Simulation summary

Crystal  measured  Theory  Volume [Å³/atom]
hübnerite (MnO4W)  volume 11.58 Å³/atom (diffraction)  r²SCAN  11.4